According to r2SCAN meta-GGA, V₂GaS₄ (I4₁/amd, no. 141) (-2% uniaxial deformation along [110]) has a net magnetic moment μ of 0.00 μB per atom.
At the DFT (PBEsol) level, Au2SnBi (P-3m1) shows a volume of 23.9 Å3/atom.
At the DFT (PBEsol) level, Ag₃Pd₃InSb (Imm2, no. 44) shows a volume of 17.0 Å3/atom.
According to DFT (PBEsol), rhombohedral perovskite lanthanum cobaltite (ε_biax = -1% in the (0001) plane) has a D(E) averaged from about 0.2 eV below to about 0.2 eV above EF of 0.508 states/eV per atom, a ΔE vs. the undeformed cell of 2.555 meV per atom and a mean biaxial stress (tension positive) of -3.468 GPa.
At the DFT (PBEsol) level, MgZn₃S₂Se₂ (Fmm2, no. 42) shows a formation energy from the elements of -0.87 eV per atom.
According to r2SCAN meta-GGA, Zr6AlCrO2 (Amm2) has a D(E) averaged from about 0.2 eV below to about 0.2 eV above EF of 0.692 states/eV per atom.
At the DFT (PBEsol) level, Y2MnNi4Sb3 (P-4m2) shows a volume of 17.6 Å3/atom.
According to MACE-MPA-0 (machine-learned potential), CrTi₂HfN₄ (R3m, no. 160) (at 2 GPa) has a volume of 9.8 Å3/atom.
At the AM05 level, CaAgZnSi₂ (C2, no. 5) shows a D(E) averaged from about 0.4 eV below to about 0.4 eV above EF of 0.215 states/eV per atom.
According to HSE06 hybrid DFT, Pb₂CdSnS₄ (R3̄m, no. 166) has a volume of 24.4 Å3/atom.
At the r2SCAN meta-GGA level, paramelaconite (Cu₄O₃) (ε_biax = -1.6% in the (110) plane) shows a net magnetic moment μ of 0.28 μB per atom.
At the HSE06 hybrid DFT level, B3Al5As3P5 (R3m) shows a theoretical band gap of 1.30 eV.
According to DFT (PBEsol), Ni₇Mg (Fm3̄m, no. 225) (ε_biax = +0.5% in the (001) plane) has a ΔE vs. the undeformed cell of 0.340 meV per atom and a mean biaxial stress (tension positive) of 1.049 GPa.
According to r2SCAN meta-GGA, CrW₃C₂N₂ (P6̄m2, no. 187) has a reflectance at 589 nm of 59.72 %, an optical constant n at 589 nm of 3.394 and an optical constant n at 193 nm of 2.174.
At the PET-OMat-S (machine-learned potential) level, Ca₄SbAsBr₂ (I4̄m2, no. 119) shows a volume of 30.5 Å3/atom.
According to DFT (PBEsol), AgF₂H (R3̄m, no. 166) (remark: doubtful) has a reciprocal of the direction-averaged inverse hole effective mass of 5.106 m₀.
At the MACE-MPA-0 (machine-learned potential) level, LiLuNiSi (F4̄3m, no. 216) shows a lowest optical phonon frequency at Γ (imaginary shown as negative) of 170.2 cm^-1.
According to r2SCAN meta-GGA, Sc3Pd2Sn4 (P-6) has a volume of 21.2 Å3/atom.
At the vdW-DF3-opt1 level, Sr₂PbO₄ (strontium orthoplumbate) (P2₁/c, no. 14) shows a theoretical minimum vertical band gap of 1.532 eV. In the lab, Sr2PbO4 (Pbam) shows an optical gap of 1.75 eV (roughly, at room temperature, by diffuse reflectance, on a powder).
According to MS0, HfO₃ (Cmcm, no. 63) (ε_biax = +1% in the (010) plane) has an electron band mass of 0.96 m₀.
According to DFT (PBEsol), Ag6InGe (Fmmm) has a D(E) averaged from about 0.2 eV below to about 0.2 eV above EF of 0.296 states/eV per atom.
According to PBEsol+DMFT, Ba3FeTa2O9 (P-3m1) has a maximum long-time d-shell magnetic moment in the paramagnetic phase of 3.839 μB and a max. instantaneous d moment of 3.865 μB.
At the DFT (PBEsol) level, CaGeTe₂ (P4/mmm, no. 123) shows a volume of 28.8 Å3/atom.
According to r2SCAN meta-GGA, ZrV₂Se₄ (Cm, no. 8) has a formation energy from the elements of -1.27 eV per atom.